Calculated properties

compound & space group & case & functional & remark & result & experiment \\
\hline
HfCr2TiN2 & Pm & - & SCAN & doubtful: it includes the strain energy of another functional's geometry & ΔH$_{f}$ -0.95 eV atom⁻¹ & - \\
Cs$_{5}$KP$_{2}$ (cesium potassium phosphide) & P$\bar{6}$m2 & - & DFT-r2SCAN & - & density ρ 3.590 g/cm^3; average distance from each atom to its closest neighbor 3.608 angstrom; cell parameter a 6.036 angstrom; c-axis lattice parameter 11.22 angstrom; mean bond length between the P site and its 11 nearest neighbours 3.789 angstrom & - \\
MnFe5GeGa & Amm2 & +1% uniaxial strain along [010] & PBEsol+DMFT & - & largest screened d-shell local moment in the paramagnetic phase 2.195 Bohr magnetons; max. instantaneous d moment 2.781 Bohr magnetons & - \\
RuAl$_{2}$ intermetallic & I4/mmm & +0.75% isotropic strain within the (100) plane & DFT-r2SCAN & - & computed energy band gap 0.00 eV & unstrained RuAl2 (Fddd): band gap = 0.3 eV (polycrystal, 95% dense, Arrhenius fit of resistivity above 500 K) \\
VNiSi (vanadium nickel silicide) & Pnma & +2.4% [001] uniaxial strain & MACE-MPA-0 (machine-learned potential) & - & mean atomic volume 12.3 Å³ per atom & - \\
Pt$_{2}$S$_{2}$SeTe & P1 & P1 site ordering, fraction of unlike pairs = 50% & DFT (LDA) & doubtful: it includes the strain energy of another functional's geometry & ΔH$_{f}$ -0.38 eV atom⁻¹ & - \\
Nb$_{5}$MoSn$_{2}$ intermetallic & P$\bar{4}$m2 & -3% biaxial (001) strain at constant perpendicular cell length & DFT-r2SCAN & - & density of electronic states g(E) within roughly 0.2 eV on either side of the Fermi level 0.837 states/eV per atom; energy relative to the unstrained structure 48.64 meV atom⁻¹; half-trace of the in-plane stress tensor (compression negative) -15.09 GPa & - \\
K$_{3}$NaAg$_{2}$SbBi & Pm & Pm site ordering, fraction of unlike pairs = 52% & PET-OMat-S (machine-learned potential) & doubtful: a label or description may not fit the structure that was computed & energy difference ΔE with respect to the Pm arrangement having 48% dissimilar-atom pairs 2.346 meV atom⁻¹ & - \\